formula, symmetry, case, method, remark, result, experiment
TiRuO3, R3c, -, r2SCANh, -, calculated Eg (direct) 1.260 eV, -
Sr2Mn2O5, Pbam, +0.75% isotropic strain within the (010) plane, r²SCAN, not the ground state, volume 12.8 A^3/atom, unstrained Sr2Mn2O5 (Pbam): volume = 12.58 Å³/atom (diffraction)
Bi2FeAlO6, R-3, -1% isotropic strain within the (0001) plane, GGA-PBE, -, lattice strain Δd/d0 of the (0001) planes 0.498 %, -
Co2Pd4Ge2Si, Pm, lattice fixed to that of Pt2Pd4Ge2Si, GGA-PBEsol, -, calculated band-gap energy 0.00 eV, -
MoSe2, -, "sheet, +0.5% biaxial strain in its plane", GGA-PBEsol, -, electron affinity 3.85 eV, -
AlBNP, P-6m2, -, PET-MAD-S 1.6+D3(BJ) (machine-learned potential), -, ΔHf -0.58 eV per atom, -
Cs2AgAlH6, Fm-3m, -, revPBE, -, volume 16.1 A^3/atom, -
SrFCl, P63/mmc, lattice fixed to that of SrFBr, GGA-PBEsol, -, calculated band-gap energy 5.23 eV, -
In3AlGaAs5, Cm, "uniaxial [010] strain of +1%, laterally clamped", GGA-PBEsol, -, average nearest-neighbour interatomic distance 2.517 angstrom; shortest Al–X distance (X in the first shell) 2.457 angstrom; maximum distance from Al to its first-shell neighbors 2.496 angstrom, -
filled skutterudite LaFe4P12, -, -, GGA-PBE, -, volume 14.2 A^3/atom, volume = 14.13 Å³/atom (diffraction)
La2Ag4ZnGa, R-3m, -, PET-OMAD-S (machine-learned potential), -, ΔHf -0.17 eV per atom, -
Sr, P63/mmc, -, GGA-PBEsol, -, volume 52.1 A^3/atom, Sr (Fm-3m): volume = 56.32 Å³/atom (diffraction)
anatase-type SnO2, -, -, GGA-PBEsol, "doubtful: the pseudopotential, basis or grid may have caused an error", ΔHf -1.42 eV per atom, "SnO2 (tetragonal, P42/mnm): formation enthalpy = -580.7 kJ/mol, or -2.006 eV/atom (298 K)"
orthorhombic AgAlO2, -, +2.4% isotropic strain within the (010) plane, GGA-PBEsol, -, E_strain 6.042 meV per atom; mean biaxial stress (tension positive) 3.356 GPa, -
TiHfCN, R3m, on the lattice of TiTaCN, revTPSS, -, mean density of states in a window of roughly ±0.2 eV centred on EF 0.279 states/eV per atom; ⟨vF⟩ 7.101 10⁵ m/s, -
InGaN2, P3m1, -, SevenNet-l3i5 (machine-learned potential), without LO-TO splitting, ω_max(Γ) 608 1/cm, -